Simulation summary

formula & space group & experimental value & method & CBM effective mass [m_e] \\
\hline
rubidium copper iridium bromide (RbCuIrBr$_6$) & C2 & - & r2SCAN+rVV10 & 9.70 \\
K4P2O7 & P63/mmc & - & r2SCAN & 0.63 \\
AgCl$_4$H$_2$ & P-1 & - & r2SCAN+rVV10 & 7.10 \\
antiperovskite Mg$_3$NP & - & - & r2SCAN & 0.35 \\
C24H24N2O2 & P-1 & - & r2SCAN+rVV10 & 2.60 \\
platinum chromium hafnium oxide (PtCrHfO$_6$) & P4$_2$nm & - & r2SCAN & 3.50 \\
thallium protactinium sulfide (Tl$_4$PaS$_4$) & C2/m & - & r2SCAN+rVV10 & 1.10 \\
sodium lithium palladium fluoride (NaLiPd$_2$F$_6$) & R3 & - & r2SCAN & 4.80 \\
C$_7$H$_{11}$NO$_4$ & P2$_1$ & - & r2SCAN+rVV10 & 6.10 \\
K2TlPaSe4 & P2/m & - & r2SCAN+rVV10 & 10.00 \\
RbLiTiS3 & C2/c & - & r2SCAN & 1.10 \\
Cl$_2$K$_2$O$_2$ & P-3m1 & - & r2SCAN+rVV10 & 27.00 \\
thallium yttrium tin sulfide (Tl$_3$Y$_3$SnS$_8$) & R-3m & - & r2SCAN+rVV10 & 0.44 \\
GeN$_2$Sr & I-42d & - & r2SCAN & 0.31 \\
tausonite (strontium titanate) & - & electron mass 1.8 mₑ (roughly, a density-of-states mass, at light doping, below 9 K, from the electronic specific heat, on Nb-doped single crystals) & r2SCAN & 0.69 \\
AgIIn$_2$Po$_3$ & Cm & - & r2SCAN+rVV10 & 0.12 \\
C$_6$H$_{12}$Cl$_4$Hg$_2$N$_4$ & Fddd & - & r2SCAN+rVV10 & 0.79 \\
C$_{30}$H$_{22}$N$_6$ & P-1 & - & r2SCAN+rVV10 & 20.00 \\
C$_{14}$H$_{19}$BF$_2$O$_3$ & P-1 & - & r2SCAN+rVV10 & 11.00 \\
As$_2$DyGdO$_2$Zn$_2$ & P4mm & - & r2SCAN & 0.40 \\
C$_2$H$_6$P$_2$S$_6$ & P2$_1$/c & - & r2SCAN+rVV10 & 1.30 \\
BaMgSe$_4$Si & P2$_1$/m & - & r2SCAN+rVV10 & 0.55 \\
CsSeTe$_2$YZn & Cmcm & - & r2SCAN+rVV10 & 0.53 \\
potassium copper titanium sulfide (K$_2$Cu$_2$TiS$_4$) & P4$_2$/mcm & - & r2SCAN & 1.20 \\